Calculated properties

* Al2BGaSb4 (#156): GGA-PBEsol formation energy per atom 0.2 eV per atom
* O4SiSn (#65), (001) biaxial strain, ε = +1%: HSE06@PBE calculated E_gap 3.9 eV
* CuRuCoNi (F-43m): GGA-PBEsol crystal density 10.01 g/cm^3, average nearest-neighbor distance ⟨d_NN⟩ 2.478 Å, a-axis length 5.722 Å, ⟨d_NN⟩ (Cu site, 8-fold coordination) 2.478 Å
* 8H-SZn, (10-10) biaxial strain, ε = -1.5%: GGA-PBE V/N 20 Å³ per atom [lab value: unstrained SZn (8-layer polytype, P63mc): volume 19.71 Å³/atom (diffraction)]
* CuMgO2 (#187): MACE-MPA-0 (machine-learned potential) formation energy per atom -1.7 eV per atom
* PbSSeZn (#156), in the CdZnSSe lattice: GGA-PBE wavenumber of the lowest-lying optical phonon at the Brillouin zone centre (negative if imaginary) -30.23 cm-1
* mohite (Cu2S3Sn), ε_[010] = -3.6%, uniaxial: GGA-PBEsol maximum first-shell Sn–neighbour separation r_max 2.514 Å, average lateral strain 1.204 %
* N2OSi2 (#36), (001) biaxial strain, ε = -1%: LDA a-axis length 8.776 Å, lattice constant b 5.429 Å, cell parameter along the c axis 4.845 Å, crystal density 2.882 g/cm^3, average nearest-neighbor distance ⟨d_NN⟩ 1.655 Å, minimum distance from N to its nearest neighbors 1.713 Å [lab value: N2OSi2 (Cmc21): a = 8.871, b = 5.491, c = 4.85 Å (diffraction, on the paper's own axes); unstrained N2OSi2 (orthorhombic, Cmc21): density 2.81 g/cm³ (theoretical (full) density)]
* Cl2Pb, ultrathin sheet, +1% uniaxial strain along the shortest lattice vector, other dimensions fixed: PW91 calculated E_gap 3.0 eV
* SbPS4 (P3m1): PBE+D3(BJ) formation energy per atom -0.1 eV per atom
* Al4C5HfZr (#160), (0001) biaxial strain, ε = +1.6%: MACE-MPA-0 (machine-learned potential) V/N 12 Å³ per atom
* La2O6S (#15), (010) biaxial strain, ε = +0.8%: CHGNet 0.3.0 (machine-learned potential) V/N 14 Å³ per atom
* Al2GaInN4 (#156), ε_[0001] = +3%, uniaxial: GGA-PBE V/N 12 Å³ per atom
* AlC2Hf3 (#194), in the Ti3AlC2 lattice: r²SCAN+SOC density of states within about 0.4 eV of the Fermi energy 0.239 states/eV per atom
* As3Ga4P (#160), (0001) biaxial strain, ε = +0.5%: PET-OMat-S (machine-learned potential) strain energy E_s 0.559 meV per atom, average in-plane stress (tensile positive) 0.748 GPa
* S2SeTi3 (#8), ε_[100] = +0.8%, uniaxial: GFN1-xTB (tight binding) density of states within about 0.2 eV of the Fermi energy 2.014 states/eV per atom
* Zn5S3SeTe (Imm2): r²SCAN m_e* 0.16 m_0
* Ta2O5 (Cmmm), +2% biaxial strain in the (100) plane: GGA-PBE (remark: doubtful) m_e* 0.59 m_0
* AlInSb2 (#115), (001) biaxial strain, ε = -1.5%: GGA-PBE V/N 33 Å³ per atom
* Ba2O6SnZr (#123): GGA-PBEsol m_e* 0.31 m_0
* Ag4O4PbSr (#5), (010) biaxial strain, ε = -3%: MACE-MPA-0 (machine-learned potential) V/N 19 Å³ per atom
* CaCdSe3Zn (#156): HSE06@PBE calculated E_gap 1.8 eV
* GeOs (#198): LDA formation energy per atom 0.1 eV per atom
* 4H-CSi (#186), under 6 GPa pressure: GGA-PBE V/N 10 Å³ per atom [lab value: CSi (R3m) at ambient pressure: volume 10.36 Å³/atom (diffraction)]